Simulation summary

1. K$_2$BaTa$_2$O$_7$ (I4/mmm, no. 139): DFT-HSE06 calculated least direct gap 3.93 eV
2. BaLa$_2$SBr$_4$ (I4/mcm, no. 140): HSE06+D3 calculated least direct gap 0.35 eV, density 5.77 g/cm³
3. PF$_3$ (Pnma, no. 62): DFT-HSE06 calculated least direct gap 7.28 eV
4. thortveitite-type In$_2$Ge$_2$O$_7$: DFT-PBE calculated least direct gap 1.78 eV; vs expt.: band gap 4.43 eV
5. CrO$_2$Cl$_2$ (Fmm2, no. 42): DFT-PBE calculated least direct gap 2.25 eV
6. ZrI$_2$ (R3m, no. 160): DFT-HSE06 calculated least direct gap 1.65 eV; vs expt.: ZrI2 (α (β-MoTe2 type), P21/m): band gap 0.1 eV (approximate, electrical)
7. Al2YLuO6 (Pmn21): DFT-r2SCAN calculated least direct gap 6.63 eV
8. PbIF$_7$ (P-42$_1$m, no. 113): DFT-PBE calculated least direct gap 3.39 eV
9. FrRaBiThO$_6$ (P4$_2$/mmc, no. 131): DFT-HSE06 calculated least direct gap 2.98 eV
10. K2Fe2O(AsO4)2 (P-1): r2SCAN+U calculated least direct gap 3.02 eV
11. PbV$_2$O$_6$ (C2/m, no. 12): DFT-HSE06 calculated least direct gap 3.39 eV; vs expt.: PbV2O6 (Pnma): band gap 2.6 eV
12. CaLu$_2$O$_4$ (Cmcm, no. 63): DFT-HSE06 calculated least direct gap 4.97 eV